[GGA-PBE] TlCu3S2 [P-3m1], ISPIN = 1: cell volume per atom = 24.5 Å³ per atom
[r²SCAN] Cs2HgSn [C2]: E_f = -0.32 eV per atom
[r²SCAN] O3-lithium iron dioxide: ρ = 4.35 g/cm^3, formation energy with respect to competing phases = 62 meV per atom, E_coh per atom = 4.85 eV per atom; vs experimental value: LiFeO2 (cubic, Fm-3m): density = 4.368 g/cm³ (single crystal)
[r²SCAN] lutetium oxide chloride [P4/nmm]: E_f = -3.30 eV per atom; vs experimental value: LuOCl (R-3m): formation enthalpy = -987.3 kJ/mol (solution calorimetry in 1.000 N HCl)
[r²SCAN] ZnAl2TiN4 [P3m1]: E_f = -1.32 eV per atom
[r²SCAN] SrCa2Ti3N6 [C2/m]: ρ = 4.57 g/cm^3, formation energy with respect to competing phases = 134 meV per atom, E_coh per atom = 5.56 eV per atom
[r²SCAN] orthorhombic silver indium disulfide: cell volume per atom = 24.7 Å³ per atom; vs experimental value: volume = 24.22 Å³/atom (diffraction)
[r²SCAN] ordered SmMg1.5Cd0.5 [P-3m1] (remark: 4f levels left out): calculated Eg = 0.00 eV